## hexagonal ordered Sn1.5Ge0.5C [P63mc], +1.5% biaxial strain in the (11-20) plane
RPBE results
calculated electronic band gap: 0.00 eV

## trigonal SrGeCO [P3m1], on the lattice of SrSnCO
MACE-MPA-0 (machine-learned potential) results
remark: without LO-TO splitting
ω_max(Γ): 435 cm-1

## 2H-MoTe2 [P63/mmc], +0.5% uniaxial strain along [11-20]
r²SCAN+rVV10 results
E_strained − E_unstrained: 0.203 meV per atom
applied uniaxial stress (σ > 0 for tension): 0.581 GPa

## trigonal CaMg2Sb2 [P-3m1]
PBE results
volume: 28.9 Å³ per atom
experiment: volume 28.51 Å³/atom (diffraction)

## monoclinic ordered Ta0.5Nb0.5W [P2/m]
PBEsol results
volume: 16.5 Å³ per atom

## rhombohedral In5B2N7 [R3m]
r2SCAN results
density ρ: 6.362 g/cc
mean NN distance: 1.900 angstrom
unit-cell parameter a: 3.316 angstrom
length of lattice vector c: 57.05 angstrom
average nearest-neighbor distance at the 4-coordinate In site: 2.115 angstrom

## rhombohedral zinc silicon nitride [R3m]
r²SCAN+rVV10 results
formation enthalpy: -0.69 eV atom⁻¹

## PbSi4C3Ge2 [P3m1]
r2SCAN results
calculated electronic band gap: 0.00 eV

## Sr2ZrTiO6 [Amm2], started as Cm
LDA results
remark: doubtful: it includes the strain energy of another functional's geometry
formation enthalpy: -3.59 eV atom⁻¹

## tetragonal K2HF [P4/mmm], +3% biaxial strain in the (110) plane
r2SCAN results
calculated Eg (direct): 4.551 eV

## buetschliite (K2CaC2O6), -0.5% biaxial strain in the (0001) plane
PBE results
unit-cell parameter a: 5.417 angstrom
length of lattice vector c: 18.67 angstrom
density ρ: 2.502 g/cc
mean NN distance: 1.678 angstrom
distance from calcium to the closest atom in its first coordination shell: 2.340 angstrom
maximum first-shell Ca–neighbour separation r_max: 2.340 angstrom
experiment: unstrained K2CaC2O6 (bütschliite, R-3m): density 2.61 g/cm³ (X-ray density); unstrained K2CaC2O6 (R-3m): a = 5.387, c = 18.16 Å (diffraction)

## Li2SnN2 [P-3m1], +1.12% shear strain between [0001] and [1-100]
PBEsol results
wavenumber of the lowest-lying optical phonon at the Brillouin zone centre (negative if imaginary): 250.4 cm-1